monoclinic Ge2 N2 O1(010) surface (space group No. 9), 10.8 Å film / PBE / ionization potential: 6.7 eV
triclinic P2S3 (diphosphorus trisulfide) (space group No. 2), two-dimensional crystal, 1 layer / PBE+D3(BJ) / ionization potential: 5.6 eV
orthorhombic Ag2 Cl5 Na3(010) surface (space group No. 71), 8.3 Å film / r2SCAN / ionization potential: 5.5 eV
zircon-type thorium silicate(110) surface, 7.6 Å film / r²SCAN+D3(BJ)-ATM / ionization potential: 7.2 eV
trigonal Mg1 Se2 Zn1(11-20) surface (space group No. 156), 6.2 Å film / r²SCAN+D4 / ionization potential: 6.2 eV
Sb2Se3 (space group Pnma), sheet, 2 layers / LDA / ionization potential: 5.0 eV [experiment: Sb2Se3 (orthorhombic, Pbnm setting, Pnma): ionisation energy = 5.13 eV ((100) face, XPS valence band edge and secondary electron cut-off)]
hexagonal Hf1 S1 Se1 (space group No. 186), two-dimensional crystal, 3 layers / vdW-DF-cx (remark: doubtful) / ionization potential: 6.1 eV
zinc-blende ZnSe (space group F-43m), (110) surface, 10.1 Å film / PBE / ionization potential: 5.7 eV [experiment: ionisation energy = 6.82 eV ((110) face)]
stishovite (silica), (001) surface plane, 6.7 Å film / PBEsol / ionization potential: 6.8 eV [experiment: SiO2 (amorphous): ionisation energy = 9.4 eV]
tetragonal O4 Si1 Sn1(100) surface (space group No. 113), 9.1 Å film / PW91 / ionization potential: 7.5 eV
CuPt-ordered InAlP2(11-20) surface (space group No. 160), 8.0 Å film / PBEsol / ionization potential: 5.6 eV
GaS, sheet / PBE / ionization potential: 6.1 eV
LiBiO3 (space group R-3c), (11-20) surface, 10.8 Å film / PBE0@PBE / ionization potential: 9.1 eV
tetragonal Pb2 S1 Se1(110) surface (space group No. 123), 6.1 Å film / PBE0@PBE / ionization potential: 5.2 eV
SnS2 (tin disulfide), neutral sulfur on the tin site in a sheet, 36-atom cell / PBE / ionization potential: 6.8 eV
As2S3 (arsenic trisulfide), two-dimensional crystal / LDA / ionization potential: 5.7 eV
In2GaSb3 (space group I-4m2), (100) surface, 9.2 Å film / PBE / ionization potential: 4.5 eV
monoclinic Bi4 Ge1 Sn1 Te8 (space group No. 12), two-dimensional crystal, 2 layers / rVV10 / ionization potential: 5.1 eV
trigonal Cd1 O2 Zn1(11-20) surface (space group No. 156), 6.7 Å film / PBEsol / ionization potential: 5.9 eV
monoclinic Hf2 S3 Se1 (space group No. 8), two-dimensional crystal, 2 layers / rVV10 / ionization potential: 6.0 eV
As1 Ge1 Se1, neutral selenium vacancy in a sheet, 24-atom cell / HSE06 (remark: doubtful) / ionization potential: 6.2 eV
rhombohedral Ge1 I2 La1 Y1 (space group No. 160), two-dimensional crystal, 2 layers / r2SCAN (remark: doubtful) / ionization potential: 5.0 eV
monoclinic Ag1 F4 Li1(001) surface (space group No. 14), 4.0 Å film / HSE06@PBE / ionization potential: 10.0 eV
3R-WS2 (space group R3m), sheet, 2 layers / SCAN (remark: doubtful) / ionization potential: 5.5 eV [experiment: WS2 (R3m): ionisation energy = 5.74 eV (film, 1 layer)]
trigonal Si3 Sn1(11-20) surface (space group No. 156), 6.1 Å film, hydrogen-capped / HSE06 / ionization potential: 5.5 eV
trigonal Cd1 Hg1 Se3 Zn1(11-20) surface (space group No. 156), 8.4 Å film / PW91 / ionization potential: 5.6 eV
rhombohedral Br4 Ca1 Sr1(11-20) surface (space group No. 166), 5.2 Å film / HSE06@PBE / ionization potential: 7.0 eV
Zr3Se2S4, sheet / HSE06@PBE / ionization potential: 6.7 eV
rhombohedral Ga1 In1 O3(0001) surface (space group No. 148), 4.7 Å film / LDA / ionization potential: 5.7 eV
BaSrBiCl (space group P4/mmm), (110) surface, 6.6 Å film / PBE+D3(BJ) / ionization potential: 3.3 eV
monoclinic As1 P1 Se2 Te1 (space group No. 8), two-dimensional crystal, 2 layers / HSE06@PBE (remark: doubtful) / ionization potential: 4.8 eV
Hf2Zr2Se3S5, sheet / PBEsol / ionization potential: 6.0 eV